[vdW-DF2] InAlCl6 (C2): bulk modulus = 20 GPa
[PBEsol] Cd2Mg2SeTe3 (P3m1): bulk modulus = 40 GPa
[PET-OMat-S (machine-learned potential)] MoInO4 (P-3m1): bulk modulus = 32 GPa
[LDA] SrCaSSe (R3m): bulk modulus = 58 GPa
[PBEsol] Cu2Ni (Cmcm): bulk modulus = 190 GPa
[r²SCAN] Pd5Al (Pmmn): bulk modulus = 183 GPa
[PBEsol] BiSbSeTe2 (C2): bulk modulus = 26 GPa
[PBEsol] HfPtO4 (Cmmm): bulk modulus = 246 GPa
[SevenNet-0 (machine-learned potential)] MgSc2SiSe6 (R-3): bulk modulus = 48 GPa
[EAM (force field)] CoFe (P-3m1): bulk modulus = 188 GPa; vs experiment: CoFe (Pm-3m): bulk modulus 188 GPa (300 K)
[HSE06] Sc4RuNi (I422), at 4 GPa: bulk modulus = 110 GPa
[SevenNet-0 (machine-learned potential)] Rb2LaYTe4 (P2/m): bulk modulus = 21 GPa
[SevenNet-l3i5+D3(BJ) (machine-learned potential)] Sr4PSbICl (P-1), P-1 order: bulk modulus = 29 GPa
[rev-vdW-DF2] SbSeBr (P63mc): bulk modulus = 24 GPa
[PET-OMat-S (machine-learned potential)] Ti2Pt3Rh3 (R-3m): bulk modulus = 236 GPa
[PET-OMat-S (machine-learned potential)] CoTi2Si2 (C2/m): bulk modulus = 160 GPa
[PET-OMat-S (machine-learned potential)] CrAg3 (I4/mmm): bulk modulus = 77 GPa
[PET-OMat-S (machine-learned potential)] UAsTe (P4/nmm): bulk modulus = 68 GPa
[PBEsol] Na2ScRuO6 (Fm-3m): bulk modulus = 148 GPa
[r²SCAN] RhPd3 (Pmmn) (remark: doubtful): bulk modulus = 197 GPa
[r²SCAN] BaVMnP2 (I-4m2) (remark: doubtful: the cells may be in different spin or electronic states, so their differences needn't come from the stated change): bulk modulus = 67 GPa
[rVV10] MnGeBr4 (C2/m): bulk modulus = 22 GPa
[PBEsol] ZrNiSi3 (Cmmm): bulk modulus = 159 GPa
[SevenNet-0 (machine-learned potential)] GdNdO2 (R-3m): bulk modulus = 107 GPa
[MACE-MPA-0 (machine-learned potential)] TiW2CuCo8 (P3m1): bulk modulus = 203 GPa
[r²SCAN] MgFe2B2 (I4/mmm) (remark: not the ground state; doubtful): bulk modulus = 180 GPa
[HSE06] β-dichromium nitride (P-31m): bulk modulus = 332 GPa; vs experiment: bulk modulus 275 GPa (powder, synchrotron X-ray diffraction in a diamond anvil cell)
[PBEsol] V7Mn (I4/mmm): bulk modulus = 212 GPa
[MACE-MPA-0 (machine-learned potential)] BaAgBiS3 (P2_1/m): bulk modulus = 43 GPa
[r²SCAN] BeHgSiSe4 (I-4), on the lattice of BeHgGeSe4: bulk modulus = 41 GPa
[PET-OMat-S (machine-learned potential)] CoTiN2 (P3m1): bulk modulus = 222 GPa
[PBEsol] beta-lutetium pyrosilicate: bulk modulus = 154 GPa